Computed values

Compound & Space group & Theory & Result & observed \\
\hline
AgInS₄Sn₂ & C2/m, monoclinic & r2SCAN+rVV10 & lowest optical phonon frequency 23 cm-1; highest zone-centre vibrational frequency including the LO shift 301 cm-1 & - \\
Cl₃CsIn & Fm3̄m, cubic & rev-vdW-DF2 & calculated bandgap energy 1.27 eV & Cl3CsIn (charge-ordered distorted double perovskite, I4/m): optical gap = 2.9 eV (300 K, optical absorbance in diamond anvil cell) \\
Ca₂Li₆MgO₆ & R3̄, rhombohedral & DFT-r2SCAN & E_f -2.39 eV atom⁻¹ & - \\
Cu₂NiPtSr₄ & P6̄m2, hexagonal & r2SCAN with the coupling to phonons & γ (r2SCAN) 16.17 mJ/(mol K²) & - \\
jimboite (manganese orthoborate) & - & r2SCAN+U & volume 10.5 Å3/atom & volume = 10.44 Å³/atom (diffraction) \\
KMnTe2 & I-4m2 & r2SCAN+rVV10 & maximum local magnetic moment 4.12 μB; μ_0M 0.36 T; modulus of the electron spin polarization P(E_F) 100 %; energy of the lowest non-ferromagnetic order relative to the ferromagnetic state 29 meV per magnetic atom & - \\
Ba4SnS4F4 & I-42m & DFT-PBEsol & crystal density 4.57 g/cc & - \\
C₂Cl₄Se₂ & C2/m, monoclinic & r2SCAN+D4 & crystal density 2.44 g/cc; ΔE vs. competing phases 440 meV/atom & - \\
lithium tetrahydroborate phase III & - & DFT-r2SCAN & E_f -0.35 eV atom⁻¹ & LiBH4 (Pnma): formation enthalpy = -190 kJ/mol (at 298 K, by solution calorimetry) \\
Ir2GaGe & P21/m & DFT-PBEsol & E_f -0.32 eV atom⁻¹ & - \\
ClCsF₃RbSn & Pnma, orthorhombic & DFT-HSE06 & calculated direct gap E_g^dir 3.08 eV & - \\
β-LiPb & Pm3̄m, cubic & PBEsol, at 300 K with vibrations & PBEsol volume at 300 K including vibrational effects 22.28 Å3/atom & volume = 21.84 Å³/atom (diffraction) \\
Cs₂HfP₂ & Ibam, orthorhombic & r2SCAN+rVV10 & crystal density 4.59 g/cc; E_coh per atom 3.94 eV atom⁻¹ & - \\
Br₇CsSb₂ & I4/mmm, tetragonal & r2SCAN+rVV10 & m_e* 0.21 m_0 & - \\
Pb2MoO4F2 & Aea2 & r2SCAN+rVV10 & E_f -2.17 eV atom⁻¹ & - \\
Hg₂KMg₂ & I4/mmm, tetragonal & isotropic Eliashberg theory in PBEsol & superconducting T_c within the isotropic approximation to Eliashberg theory 0.3 K & - \\